Y₂ScBiO₆ [R3] by PBEsol → calculated band gap Eg 3.20 eV
K₂CoNiF₆ [P4/mmm] by LDA (remark: doubtful: a missing or small moment may come from starting with too little spin, or none) → calculated band gap Eg 0.00 eV
Sc₂HfSiO₇ [Cm] by PBEsol → calculated band gap Eg 4.55 eV
YInGa2N4 [Pmmm] by PW91 → calculated band gap Eg 0.00 eV
rock salt ZrC by rev-vdW-DF2 → calculated band gap Eg 0.00 eV
ordered Ge₀.₅Si₀.₅C [P6̄m2] by rev-vdW-DF2 → calculated band gap Eg 1.43 eV
Sc5InN6 [Cmmm], -1% biaxial strain in the (100) plane by r2SCAN → calculated band gap Eg 0.73 eV
BiNiO₃ [R3c], biaxially strained by +1% in the (0001) plane, cell otherwise fixed by PBEsol → calculated band gap Eg 0.00 eV [measured: unstrained BiNiO3 (triclinic distorted perovskite, P-1): band gap = 1.1 eV (powder, soft X-ray emission and absorption)]
ZrSnS₄ [P3̄m1] by HSE06 → calculated band gap Eg 1.55 eV
Ti₂TaNi₂PdGe₃ [Amm2], +1.5% equibiaxial strain in (001) by PBE → calculated band gap Eg 0.00 eV
Sr₂HfSnO₆ [Fm3̄m] by GW (G0W0@PBE) → calculated band gap Eg 5.67 eV
2H-SiC [P63mc], started as wurtzite by r2SCANh → calculated band gap Eg 3.25 eV [measured: band gap = 3.33 eV (optical)]
Ga₃As₂Sb [P3m1] by HSEsol → calculated band gap Eg 0.00 eV
rutile SnO₂ by HSE06@PBE → calculated band gap Eg 3.00 eV [measured: band gap = 3.6 eV (tetragonal)]
YTaO₄ [C2/m] by HSE06@PBE → calculated band gap Eg 5.60 eV [measured: YTaO4 (phase not stated): optical gap = 5.1 eV (undoped, absorption and luminescence spectra)]
GaBAsBi [R3m] by r2SCAN+rVV10 → calculated band gap Eg 0.00 eV
ordered Sn₀.₅Si₀.₅O₂ [P2], +1.6% equibiaxial strain in (100) by PBE+D3(BJ) → calculated band gap Eg 2.11 eV
NbWS4, sheet by rev-vdW-DF2 → calculated band gap Eg 0.00 eV
PbCaZr₂O₆ [P4/mmm] by rev-vdW-DF2 → calculated band gap Eg 2.81 eV
double perovskite Cs₂LiLuCl₆, under 1.5 GPa by HSE03 → calculated band gap Eg 6.40 eV
GaAl₂BN₄ [Cm] by LDA → calculated band gap Eg 3.25 eV
SnSi3 [P-4m2] by HSE06 → calculated band gap Eg 0.79 eV
ordered Hf₀.₅Ti₀.₅O₂ [P2₁], [001] axis strained uniaxially by +3% by r2SCAN → calculated band gap Eg 2.98 eV [measured: Hf0.5Ti0.5O2 (orthorhombic, Pbcn): optical gap = 3.42 eV (film, as deposited, indirect allowed transition, XPS Hf:Ti 0.48:0.52, optical absorption)]
TiSiC₂ [R3m] by GW (G0W0@PBEsol) → calculated band gap Eg 1.75 eV